DFT results

Formula & Space group & Method & Result & observed \\
\hline
LiBi2 & P4/mmm & r2SCAN+rVV10 & mean atomic volume 26.9 Å³ per atom & - \\
Pb$_{2}$MgTeO$_{6}$ & R3 & r²SCAN & mean atomic volume 12.8 Å³ per atom & Pb2MgTeO6 (Fm-3m): volume = 12.79 Å³/atom (diffraction) \\
C15 NaPt$_{2}$ & Fd$\bar{3}$m & phonons alone in PBEsol, at 300 K & electron mean free path λ (300 K) 12.5 nm & - \\
TaSeS & R3m & LDA & mean atomic volume 19.4 Å³ per atom & - \\
Tl6TeI4 & P4/mnc & r²SCAN & pressure dependence of the mean index of refraction d⟨n⟩/dP 169.35 10⁻³ per GPa; max. stress optical coefficient (SOC) 102.04 per TPa; highest AO figure of merit for longitudinal acoustic waves 1166.81 10⁻¹⁵ s³/kg; Brillouin figure (n⁷p²/ρv)_max 3995.6 10⁻⁹ m² s/kg & - \\
Cs$_{2}$HgO$_{2}$ & I4/mmm & r²SCAN & ρ$_{calc}$ 5.83 g/cm^3; energy relative to the most stable decomposition products -238 meV atom⁻¹; crystal binding energy relative to isolated atoms 2.66 eV/atom & - \\
MgIn$_{2}$Te$_{3}$ & P3m1 & r2SCAN+rVV10 & mean atomic volume 35.4 Å³ per atom & - \\
SnO & Cmcm & r2SCAN+rVV10 & ρ$_{calc}$ 5.22 g/cm^3; energy relative to the most stable decomposition products 109 meV atom⁻¹; crystal binding energy relative to isolated atoms 4.51 eV/atom & SnO (P4/nmm): density = 6.53 g/cm³ (specific gravity), cohesive energy = 837.1 kJ/mol, or 4.338 eV per atom (standard enthalpy of atomisation at 298 K) \\